Within BEEF-vdW, monoclinic NaCrSi2O6 in No. 15 is found to have an a-axis length of 9.733 Å, a lattice parameter b of 8.804 Å, a unit-cell edge length c of 5.333 Å and a crystallographic angle β of 107.56 deg. In the lab, NaCrSi2O6 (C2/c) shows a = 9.572, b = 8.709, c = 5.268 Å (single crystal, single-crystal X-ray diffraction, on the paper's own axes).
Within revTPSS, tetragonal Fe2B in I4/mcm is found to have a spin magnetic moment of Fe of 1.95 μB. Measurements on it find an ordered moment of 1.9 μB (tetragonal CuAl2-type, for Fe).
Within GGA-PBE, orthorhombic RbTiO(PO4) in No. 33 is found to have an a-axis length of 13.136 Å, a lattice parameter b of 6.594 Å and a unit-cell edge length c of 10.671 Å. When it is measured, a = 12.963, b = 6.503, c = 10.562 Å (293 K, diffraction, on the paper's own axes).
Within r2SCAN, at 300 K with vibrations, tetragonal Be4B in No. 129 is found to have a volume per atom of 8 Å³ per atom. In the lab, it shows a volume of 8.00 Å³/atom (diffraction).